compound	symmetry	system	theory	remark	result	experiment
LaSeO3H	P21/m	lattice fixed to that of LaSeO3F	r2SCAN	-	lowest optical phonon frequency at Γ (imaginary shown as negative) 37.82 cm⁻¹	-
ordered RbLaS0.5Se1.5	P3m1	lattice fixed to that of Cs2La2SSe3	DD-r²SCANH	-	theoretical band-gap energy 3.85 eV	-
MgK2Te2	Ibam	lattice fixed to that of K2CdTe2	HSE06	-	theoretical band-gap energy 3.13 eV	-
Ru3Ir	Imm2	-	r2SCAN	-	average bond length from Ir to its 12 closest atoms 2.684 Å	-
ordered Ga0.75Al0.25N	Amm2	+1.5% strain applied along the [001] axis	SCAN	-	theoretical direct band gap 2.510 eV	Ga0.75Al0.25N (alloy, P63mc): band gap 3.95 eV (film, 106 nm, 300 K, spectroscopic ellipsometry)
MnLaSbO6	P312	(10-10) biaxial strain, ε_∥ = -3%, ε_⊥ = 0	r2SCAN	-	theoretical band-gap energy 2.63 eV	-
LiCd2GaTe4	I-42m	at 6 GPa	PBEsol	without LO-TO splitting	highest optical phonon frequency at Γ 426 cm⁻¹	-
Mo4HfSc	F-43m	at a pressure of 2.5 GPa	PET-OMat-S (machine-learned potential)	without LO-TO splitting	highest optical phonon frequency at Γ 333 cm⁻¹	-
SnCu4Au	F-43m	-	PET-MAD-S 1.6 (machine-learned potential)	-	formation energy 0.04 eV atom⁻¹	-
AlZn2AgTe4	I-42m	at a pressure of 1.5 GPa	r²SCAN+rVV10	-	volume per atom 28.4 Å³/atom	-
Pt2CdSi2	C2/m	lattice fixed to that of MgPt2Si2	r2SCAN	without LO-TO splitting	highest optical phonon frequency at Γ 435 cm⁻¹	-
SnGeTe	P4/nmm	-	MACE-MPA-0 (machine-learned potential)	-	lowest optical phonon frequency at Γ (imaginary shown as negative) 23.18 cm⁻¹	-
HfTiIr6	Fm-3m	-	AM05	doubtful: it includes the strain energy of another functional's geometry	ΔH_mix relative to TiIr3 (Pm-3m) and HfIr3 (Pm-3m) 17.53 meV atom⁻¹	-
10H-silicon carbide	P3m1	-	r2SCAN	-	static dielectric constant κ 9.9	SiC (α, 6H, P63mc): static permittivity 10.2
Li2IBr	I-42d	-	r2SCAN	-	theoretical band-gap energy 5.05 eV	-
YScOSe2	P4/nmm	-	HSE06	-	calculated density 4.961 g cm⁻³; avg. NN distance r_NN 2.426 Å; lattice parameter along the a axis 3.862 Å; length of lattice vector c 13.81 Å; average distance from the Sc site to its 6 nearest neighbors 2.734 Å	-
wurtzite cadmium telluride	P63mc	+3% biaxial strain parallel to (11-20)	r²SCANh+SOC	-	theoretical band-gap energy 1.20 eV	CdTe (P63mc): band gap 1.47 eV (film, UV-Vis absorption)
GeSe2	I4/mcm	on the lattice of PbSe2	SevenNet-l3i5 (machine-learned potential)	without LO-TO splitting	highest optical phonon frequency at Γ 243 cm⁻¹	-
CaGe2O5	P-1	-2% biaxial strain parallel to (100)	HSE06	-	lattice parameter along the a axis 5.492 Å; lattice parameter b 5.409 Å; length of lattice vector c 6.766 Å; calculated density 4.960 g cm⁻³; avg. NN distance r_NN 1.822 Å; d_min(Ge–first shell) 1.736 Å	CaGe2O5 (P-1): c = 6.862 Å (powder X-ray diffraction, on the paper's own axes); unstrained CaGe2O5 (phase not stated): density 4.86 g/cm³
InAg2PdCo	P3m1	+2.4% biaxial strain parallel to (0001)	HSE06	-	magnetic moment per atom 0.43 Bohr magnetons per atom	-
TlLuS2	R-3m	-	PET-OMAD-S (machine-learned potential)	-	Voigt–Reuss–Hill shear modulus 18.29 GPa; E_VRH 48.91 GPa; C11 67.18 GPa; C12 36.47 GPa; C13 40.06 GPa; C33 87.53 GPa	-
FeInF6	P-1	-	MS1	-	magnetic moment per atom 0.00 Bohr magnetons per atom	-
AlKSbH	R3m	(0001) biaxial strain, ε_∥ = +2%, ε_⊥ = 0	r2SCAN	without LO-TO splitting	highest optical phonon frequency at Γ 1602 cm⁻¹	-
ordered Hf0.5Ti0.5B2	Immm	-	MACE-MPA-0 (machine-learned potential)	-	Voigt–Reuss–Hill shear modulus 237.0 GPa; E_VRH 538.5 GPa; Poisson's ratio (Voigt–Reuss–Hill average) 0.136; longitudinal wave velocity of the polycrystalline aggregate 8.390 km/s; polycrystalline shear wave velocity 5.445 km/s; Θ_D (elastic) 844.5 K	-